Simulation summary

r²SCAN predicts that Sc substituting for Hf (8-fold site) in Sn3Hf5 (P63/mcm) (substituted fraction x = 1/20) has a lattice parameter a of 8.400 Å, a c-axis lattice parameter of 5.719 Å, a doped-site bond distance d_avg, averaged over the 8 nearest neighbours of 2.928 Å and a relative change in mean atomic volume of 0.044 %.
r²SCAN+D3(BJ) gives S substituting for Cl in Bi4BaO6Cl2 (I4/mmm) (substituted fraction x = 1/4) a lattice parameter a of 3.900 Å, a c-axis lattice parameter of 31.96 Å, a doped-site bond distance d_avg, averaged over the 21 nearest neighbours of 3.597 Å and a relative change in mean atomic volume of -0.241 %.
r²SCAN gives Cu substituting for Ni in Ni4FeZr (F-43m) (substituted fraction x = 1/16) a lattice parameter a of 6.711 Å, a doped-site bond distance d_avg, averaged over the 6 nearest neighbours of 2.395 Å and a relative change in mean atomic volume of 0.390 %.
r²SCAN gives Sn6Ge5Si (P3m1) a lattice parameter a of 4.306 Å and a c-axis lattice parameter of 21.42 Å.
HSE06 predicts that Rb substituting for Sr in Sr2SnO4 (distrontium stannate) (Cmce) (substituted fraction x = 1/8) has a lattice parameter a of 5.768 Å, a unit-cell edge length b of 12.59 Å, a c-axis lattice parameter of 5.817 Å, a doped-site bond distance d_avg, averaged over the 8 nearest neighbours of 2.917 Å and a relative change in mean atomic volume of 1.904 %.
r²SCAN gives Ga4CaO7 (C2/c) a lattice parameter a of 13.11 Å, a unit-cell edge length b of 9.120 Å and a c-axis lattice parameter of 5.617 Å.
r²SCAN predicts that As substituting for P (4-fold site) in Rh2LaP2 (Fmmm) (substituted fraction x = 1/12) has a lattice parameter a of 5.953 Å, a unit-cell edge length b of 5.957 Å, a c-axis lattice parameter of 19.32 Å, a doped-site bond distance d_avg, averaged over the 4 nearest neighbours of 2.418 Å and a relative change in mean atomic volume of 0.796 %.
r²SCAN gives Zn4AuIr2 (Cmmm) a lattice parameter a of 5.903 Å, a unit-cell edge length b of 8.577 Å and a c-axis lattice parameter of 4.241 Å.
rev-vdW-DF2 gives InSbSeTe2 (Cm) a lattice parameter a of 7.357 Å, a unit-cell edge length b of 4.250 Å, a c-axis lattice parameter of 19.37 Å, a density of 6.325 g/cm³, a mean distance to the closest neighbouring atom of 2.930 Å and an avg. distance from In to its 6 NNs of 2.977 Å.
r²SCAN gives RhKO2 (R-3m) a lattice parameter a of 3.200 Å and a c-axis lattice parameter of 17.09 Å.
r²SCAN predicts that Ni4PdSc5 (P4/mmm) has a lattice parameter a of 3.174 Å and a c-axis lattice parameter of 15.93 Å.
HSE06 predicts that a sheet of AlB2N3 has a lattice parameter a of 4.667 Å and a distance between the outermost atomic planes of 0.000 Å.
When MgO2 (Pa-3) is measured, a = 4.839 Å (nanostructure, powder XRD matched to a JCPDF card). PBEsol predicts that MgO2 (Pa-3) has a lattice parameter a of 4.836 Å.
r²SCAN gives CuAg6Au5 (Immm) a lattice parameter a of 4.013 Å, a unit-cell edge length b of 8.328 Å, a c-axis lattice parameter of 12.16 Å, a density of 13.86 g/cm³, a mean distance to the closest neighbouring atom of 2.828 Å and a minimum distance between any two atoms of 2.776 Å.
r²SCAN predicts that Ag6Ba2As5 (I4/mmm) has a lattice parameter a of 4.582 Å and a c-axis lattice parameter of 28.18 Å.
r²SCAN gives Ag substituting for Ru (site 2 of 2) in nine-layer rhombohedral barium ruthenium trioxide (substituted fraction x = 1/6) a lattice parameter a of 5.765 Å, a c-axis lattice parameter of 22.38 Å, a doped-site bond distance d_avg, averaged over the 6 nearest neighbours of 2.287 Å and a relative change in mean atomic volume of 4.310 %.
Experimentally, ZnS (P63mc) has a = 3.81, c = 6.26 Å (α, 300 K) and a density of 4.09 g/cm³ (wurtzite 2H, X-ray density). r²SCAN predicts that hexagonal zinc monosulfide has a lattice parameter a of 3.804 Å, a c-axis lattice parameter of 6.246 Å, a density of 4.134 g/cm³, a mean distance to the closest neighbouring atom of 2.333 Å and an avg. distance from Zn to its 4 NNs of 2.334 Å.
r²SCAN predicts that Al substituting for Co in CoMn2B2 (Cmmm) (substituted fraction x = 1/6) has a lattice parameter a of 2.935 Å, a unit-cell edge length b of 10.66 Å, a c-axis lattice parameter of 2.980 Å, a doped-site bond distance d_avg, averaged over the 2 nearest neighbours of 2.240 Å and a relative change in mean atomic volume of 1.589 %.
r²SCAN gives Ag substituting for Mg in MgCu3Ga2 (P63/mmc) (1 in 6) a lattice parameter a of 4.152 Å, a c-axis lattice parameter of 11.33 Å, a doped-site bond distance d_avg, averaged over the 14 nearest neighbours of 2.850 Å and a relative change in mean atomic volume of -0.329 %.
PBEsol gives Mn substituting for Co (site 1 of 5) in CoRu (P3m1) (doped with 6.67% manganese) (remark: doubtful) a lattice parameter a of 2.617 Å, a c-axis lattice parameter of 20.20 Å, a doped-site bond distance d_avg, averaged over the 12 nearest neighbours of 2.544 Å and a relative change in mean atomic volume of 0.168 %.
r²SCAN predicts that Nb substituting for Sc in Sc2Zn3In3 (Pmmm) (12.5% Nb) has a lattice parameter a of 4.235 Å, a unit-cell edge length b of 4.258 Å, a c-axis lattice parameter of 8.446 Å, a doped-site bond distance d_avg, averaged over the 12 nearest neighbours of 2.962 Å and a relative change in mean atomic volume of -1.356 %.
r²SCAN predicts that CuAgIrY3Mg3 (P3) has a lattice parameter a of 7.575 Å and a c-axis lattice parameter of 3.960 Å.
r²SCAN predicts that Zn substituting for Cu in Al3CuY2 (P3m1) (substituted fraction x = 1/4) has a lattice parameter a of 4.462 Å, a c-axis lattice parameter of 7.191 Å, a doped-site bond distance d_avg, averaged over the 10 nearest neighbours of 2.981 Å and a relative change in mean atomic volume of 0.193 %.
HSE06 gives Ga substituting for Fe in Na2FeSe2 (Ibam) (1 in 6) (remark: not the ground state) a lattice parameter a of 6.701 Å, a unit-cell edge length b of 11.82 Å, a c-axis lattice parameter of 6.045 Å, a doped-site bond distance d_avg, averaged over the 4 nearest neighbours of 2.411 Å and a relative change in mean atomic volume of 2.721 %.